Task: estimate the r2SCAN result for BaHfSb2S6 [R3].
Answer: volume 28 Å^3/atom

Q: What does the Bethe-Salpeter equation (on r²SCAN's bands) give for Li2BeO2 [P-3m1] (gap: G0W0)?
A: The E$_{b}$^BSE (lowest singlet exciton) is 0.786 eV, the energy separation from S$_{1}$ to the first bright excitonic state is 0.000 meV, the total oscillator strength per unit volume of the lowest-energy bright exciton is 7.05 per nm³, the f$_{osc}$ (first bright exciton, optimal polarization) is 21.1 per nm³ and the energy of the lowest singlet exciton relative to the lowest triplet is 217.4 meV.

Task: estimate the r2SCAN result for Y$_{3}$Co$_{3}$Si$_{7}$ [Amm2].
Answer: magnetic moment per atom 0.0 Bohr magnetons per atom

Task: estimate the r2SCAN result for Li$_{2}$TiO$_{3}$ [Imm2].
Answer: D$_{calc}$ 3.51 g/cc and energy relative to competing phases 10 meV/atom
Experimentally, Li2TiO3 (C2/c) has a density of 3.42 g/cm³.

Task: estimate the anisotropic Eliashberg theory in PBEsol result for TlPb$_{3}$Se$_{4}$ [Pm-3m].
Answer: anisotropic Eliashberg T$_{c}$ 8.0 K

Task: estimate the HSE06 result for In$_{2}$Te$_{3}$ [Pmmn].
Answer: calculated minimum direct energy gap 1.24 eV
Experimentally, In2Te3 (F-43m) has a smallest direct gap of 1.14 eV (298 K).

Q: What does r2SCAN give for Ac$_{3}$ThPbAs$_{3}$ [Pm-3m]?
A: The D$_{calc}$ is 8.40 g/cc, the energy relative to competing phases is 143 meV/atom, the E$_{coh}$ per atom is 4.83 eV/atom and the density of states at the Fermi energy is 0.30 per eV per atom.

Q: What does r²SCAN+rVV10 give for Rb$_{2}$PtS$_{2}$ [Immm]?
A: The D$_{calc}$ is 5.54 g/cc, the energy relative to competing phases is -117 meV/atom and the E$_{coh}$ per atom is 3.89 eV/atom.

Q: What does r²SCAN+rVV10 give for Tl2CaSe2 [R-3m]?
A: The maximum eigenvalue of the hole effective-mass tensor is 0.47 m0, the splitting between the top two valence bands at the VBM is 1.39 eV, the minimum energy separation to the next conduction band for states near the CBM is 0.43 eV, the smallest separation ΔE$_{min}$ to the next band for near-edge hole states is 1.29 eV, the magnitude of the exchange splitting of the conduction band edge is 0.00 eV and the absolute VBM offset between spin channels is 0.00 eV.

Task: estimate the HSE06 result for SrAcO$_{2}$I [Cmcm].
Answer: volume 26 Å^3/atom

Q: What does r2SCAN give for Bi2CdHfO6 [R3]?
A: The volume is 15 Å^3/atom.

Task: estimate the r²SCAN+rVV10 with independent particles and HSE06's gap, where absorption reaches 1 per μm result for KI$_{2}$Cl [P2/m] (gap: HSE06, wavelength: 589, thickness: 500).
Answer: photon energy at α = 1 × 10⁴ cm⁻¹ 2.68 eV

Task: estimate the HSE06 result for β-BaZn$_{2}$P$_{2}$.
Answer: volume 21 Å^3/atom
Experiment gives it a volume of 21.37 Å³/atom (diffraction).

Q: What does r²SCAN+rVV10 give for LiY2Ru2I3 [P21/m]?
A: The volume is 29 Å^3/atom.

Task: estimate the a symmetry test for piezoelectricity result for KTaO$_{3}$ [Pm-3m].
Answer: max. harvester FoM e$_{31}$,f²/ε 0.0 GPa, piezoelectric d coefficient for hydrostatic loading 0.0 pC/N, maximum shear-mode piezoelectric charge coefficient 0.0 pC/N and maximum thickness-shear electromechanical coupling coefficient k² 0.0 %

Task: estimate the HSE06 result for tetragonal TlInTe$_{2}$ [I4/mcm].
Answer: calculated band gap 1.0 eV
Experiment gives it a band gap of 0.86 eV (indirect).

Task: estimate the r2SCAN result for monoclinic NaSbS$_{2}$ [C2/c].
Answer: CBM effective mass 0.46 m0

Task: estimate the r2SCAN result for dolomite-type BaSn(BO$_{3}$)$_{2}$.
Answer: r2SCAN electronic dielectric constant 3.05

Q: What does r²SCAN+rVV10, at 0 K, by one route give for ice XI (H$_{2}$O)?
A: The spontaneous polarization is 26.1 μC/cm2.

Q: What does r2SCAN give for Ba$_{2}$CuO$_{3}$ [Immm]?
A: The ΔE$_{f}$ is -2.2 eV/atom.

Q: What does PBEsol give for Y$_{3}$Mg$_{2}$Al [P-3m1]?
A: The volume is 25 Å^3/atom.

Task: estimate the r2SCAN result for Hf$_{3}$Mo$_{3}$GeAs$_{2}$ [P-62m].
Answer: spin polarization P of the electric current (P < 0 for minority spin) 0.0 %, minimum plasma energy ħω_p over all directions 1.75 eV, maximum directional plasma frequency ω$_{p}$,max 3.30 eV, bulk resistivity times mean free path, ρ$_{0λ}$ 23.2 10⁻¹⁶ Ω m², resistivity × electron MFP, best axis 12.3 10⁻¹⁶ Ω m² and resistivity–mean free path product along the least favorable axis 41.6 10⁻¹⁶ Ω m²

Task: estimate the HSE06 result for KNa2HSe2 [P63mc].
Answer: calculated minimum direct energy gap 3.04 eV

Task: estimate the an optimally tuned hybrid (PBE-based) result for K$_{2}$Se$_{3}$ [Cmc2$_{1}$].
Answer: tuned short-range exact-exchange mixing parameter 37.7 % and spread of the Wannier function used for tuning 4.33 Å²